DFT results

PET-OMat-S+D3(BJ) (machine-learned potential) run on vacancy-ordered double perovskite rubidium hexabromostannate, +0.5% biaxial strain in the (110) plane finished: atomic volume = 34.3 Å3/atom
GGA-PBEsol run on monoclinic iodine pentoxide (I₂O₅) in P2₁/c, #14, +1.5% biaxial strain in the (010) plane finished: atomic volume = 15.4 Å3/atom
r²SCAN run on SiGe in Cm finished: atomic volume = 21.4 Å3/atom
SCAN run on tetragonal RuCoNiSi₆ in I4mm, #107 finished: atomic volume = 13.3 Å3/atom
GFN1-xTB (tight binding) run on tetragonal CSi₉ in I4̄, #82 finished: atomic volume = 19.3 Å3/atom
DFT-LDA run on tetragonal InAlP₂ in P4̄m2, #115, +0.8% biaxial strain in the (001) plane finished: atomic volume = 22.4 Å3/atom
DFT-LDA run on monoclinic Zr₂SeTe₃ in Pm, #6 finished: atomic volume = 27.5 Å3/atom
GGA-PBEsol run on AgIn4AuSn4 in C2, +0.8% biaxial strain in the (010) plane finished: atomic volume = 24.7 Å3/atom
r²SCAN run on A15 vanadium-gallium finished: atomic volume = 13.4 Å3/atom
r²SCAN run on rhombohedral Pb₄S₃Te in R3̄m, #166 finished: atomic volume = 28.5 Å3/atom
WC run on cubic barium zinc tungstate (Ba₂ZnWO₆) in Fm3̄m, #225, -1.2% uniaxial strain along [110] finished: atomic volume = 13.3 Å3/atom [experimental value: unstrained Ba2ZnWO6 (Fm-3m): volume = 13.37 Å³/atom (diffraction)]
PET-OMAD-S (machine-learned potential) run on tetragonal Ge₃Si in P4̄m2, #115 finished: atomic volume = 22.0 Å3/atom
GGA-PBE run on V6GeSi in Pm-3, -2.4% uniaxial strain along [001] finished: atomic volume = 13.1 Å3/atom
MEAM (force field) run on hexagonal CoCu in P6̄m2, #187, +1.6% biaxial strain in the (10-10) plane finished: atomic volume = 11.8 Å3/atom
MACE-MPA-0 (machine-learned potential) run on Ca2SnZrO6 in Fm-3m finished: atomic volume = 13.9 Å3/atom
GGA-PBE run on cubic Cu₃GaN in Pm3̄m, #221, at 5 GPa finished: atomic volume = 12.2 Å3/atom